Simulation summary

Formula & Symmetry & Case & Theory & Remark & Result & experiment \\
\hline
CsRbCd$_{2}$F$_{6}$ & Fm-3m & under uniaxial strain of -2% in the [111] direction & DFT-PBE & doubtful & hole effective mass (harmonic mean over directions) 1.009 mₑ & - \\
ordered CuS$_{0.5}$Se$_{0.5}$ & P3m1 & - & rSCAN & doubtful: it includes the strain energy of another functional's geometry & enthalpy of formation -0.2 eV atom⁻¹ & - \\
In$_{5}$ScN$_{6}$ & P31m & - & PET-MAD-S 1.6 (machine-learned potential) & - & elastic tensor component C$_{44}$ 49.41 GPa; Poisson's ratio ν$_{H}$ in the Hill approximation 0.328; longitudinal sound speed in the polycrystalline material 5.713 km/s; transverse elastic wave velocity in the polycrystal 2.893 km/s; Debye temperature Θ$_{D}$ from the average sound velocity 387.9 K & - \\
Cs$_{3}$AgO & P6$_{3}$/mmc & -3% (10-10) biaxial strain & HSE06@PBE & - & calculated energy band gap 2.5 eV & - \\
rhombohedral barium hexafluorostannate (BaSnF6) & R-3, No. 148 & (0001) plane strained biaxially by +0.75% & HSE06@PBE & - & calculated E$_{g}$^dir 7.715 eV & - \\
moncheite (PtTe$_{2}$) & - & - & r2SCAN+rVV10 & - & average DOS within approximately ±0.2 eV of the Fermi level 0.403 states/eV per atom & - \\
Sr$_{3}$GaNbO$_{7}$ & I4mm & -2% (001) biaxial strain & MACE-MPA-0 (machine-learned potential) & - & energy difference ΔE with respect to the unstrained lattice 6.875 meV/atom; average in-plane stress (tensile positive) -3.924 GPa & - \\
YLuRu$_{6}$C$_{4}$ & P6/mmm & +0.75% (0001) biaxial strain & DFT (r2SCAN) & - & calculated energy band gap 0.0 eV & - \\
AlCu & P4/mmm & under uniaxial strain of -2.25% in the [110] direction & DFT (r2SCAN) & doubtful: it relaxed to a cell whose proportions differ from the given one's by over 8% & average DOS within approximately ±0.2 eV of the Fermi level 0.283 states/eV per atom; Fermi-surface average of v$_{F}$ 9.510 10⁵ m/s; energy difference ΔE with respect to the unstrained lattice 3.167 meV/atom; tension-positive uniaxial stress -2.925 GPa & - \\
cubic Laves phase NaAu$_{2}$ & - & - & SevenNet-l3i5 (machine-learned potential) & - & average volume per atom 21 Å^3/atom & volume 20.16 Å³/atom (diffraction) \\
Mg$_{2}$CdCo$_{3}$O$_{6}$ & P3m1 & - & DFT-PBE & - & a-axis lattice constant 3.042 Å; unit cell dimension c 15.26 Å; density 5.890 g/cc; average distance from each atom to its closest neighbor 2.142 Å & - \\
HfZrO$_{3}$Te & - & free-standing 2D crystal, uniaxial ε = -1% along the shortest lattice translation & HSE06@PBE & - & calculated E$_{g}$^dir 2.186 eV & - \\
NaFeO2 & C2/m & -1% biaxial strain in the (100) plane & SCAN & - & maximum atom-resolved spin moment 4.077 μB & unstrained NaFeO2 (β, Pna21): ordered moment 4.2 μB (for Fe, 290 K) \\
InGaPAs & P3m1 & +2.4% (0001) biaxial strain, out-of-plane dimension fixed & GFN1-xTB (tight binding) & - & lowest optical phonon frequency at Γ (imaginary shown as negative) 45.05 1/cm & - \\
Ta$_{3}$Re$_{7}$ & P3m1 & pressurized to 2 GPa & DFT-PBEsol & - & average volume per atom 15 Å^3/atom & - \\
WS$_{2}$ & Fd-3m & cell parameters taken from SnS$_{2}$ & DFT (r2SCAN) & - & bulk modulus B 5 GPa & unstrained WS2 (P63/mmc): bulk modulus 61 GPa \\